formula  symmetry  system  method  remark  result  experimental value
Bi1 Cl1 Te1  P63mc  neutral Bi interstitial, -1% biaxial strain in the (0001) plane of the ordered structure, 24-atom supercell  HSE06  doubtful  calculated widest gap near the Fermi level 0.388 eV  Bi1 Cl1 Te1 (P63mc): band gap 0.77 eV (an absorption edge that doping may raise slightly, at 5 K, by infrared transmission, on thin flakes)
Ta3NbO10  Pm  neutral Nb-on-Ta antisite (site 3 of 3), 28-atom cell  HSE06@PBE  -  calculated widest gap near the Fermi level 3.678 eV; calculated gap between filled and empty levels 3.678 eV  -
FeSi-type RuSi  P213  substitutional Ge impurity at the Si site, site fraction 1/16  HSE06@PBE  -  calculated widest gap near the Fermi level 0.479 eV; calculated gap between filled and empty levels 0.479 eV  undoped RuSi (P213): band gap 0.31 eV (activated resistivity)
ordered Sn0.5Ge1.5SiN4  Pm  -  LDA  -  calculated widest gap near the Fermi level 2.382 eV; calculated gap between filled and empty levels 2.382 eV  -
ordered Si0.5Ge2.5N4  Cc  -  HSEsol  -  calculated widest gap near the Fermi level 4.187 eV; calculated gap between filled and empty levels 4.187 eV  -
S6 Sn2 Ti1  P-3m1  -  HSE06  -  calculated widest gap near the Fermi level 1.333 eV; calculated gap between filled and empty levels 1.333 eV  -
ordered InP0.5As0.5  P-4m2  -  PBE0  -  calculated widest gap near the Fermi level 1.503 eV; calculated gap between filled and empty levels 1.503 eV  -
ordered In0.75Ga0.25P  Pmm2  substitutional Pb impurity at the In site (site 2 of 2), +1.5% biaxial strain in the (001) plane, 1/12 doping  GGA-PBEsol  -  calculated widest gap near the Fermi level 0.315 eV; calculated gap between filled and empty levels 0.000 eV  In0.75Ga0.25P (P63mc): band gap 1.6 eV (nanostructure, 10 K, photoluminescence assigned to band-to-band emission)
K2PdCl6  Fm-3m  O substituting for Cl, 1 in 24  HSEsol  doubtful  calculated widest gap near the Fermi level 2.046 eV; net spin moment of the cell 1 μB; largest spin moment on one atom 0.799 μB  -
Cu1 Ga1 I4  C2/m  substitutional Si impurity at the Ga site, 25% Si substitution  r2SCAN+rVV10  -  calculated widest gap near the Fermi level 1.349 eV; calculated gap between filled and empty levels 0.000 eV  -
Sc2Ge2Te5  P-3m1  Sb substituting for Te (next to 6 Ge), 1 in 20  LDA  -  calculated widest gap near the Fermi level 0.542 eV; calculated gap between filled and empty levels 0.000 eV  -
La1 Na1 O1 Se1  R3m  neutral Cu interstitial, simulation box of 28 atoms  GGA-PBEsol  -  calculated widest gap near the Fermi level 1.419 eV; calculated gap between filled and empty levels 0.000 eV  -